{"formula": "cubic CaF2", "sg": "Fm-3m", "xc": "r2SCAN meta-GGA", "volume [Å³ per atom]": 13.4, "experimental value": "volume 13.59 Å³/atom (diffraction)"}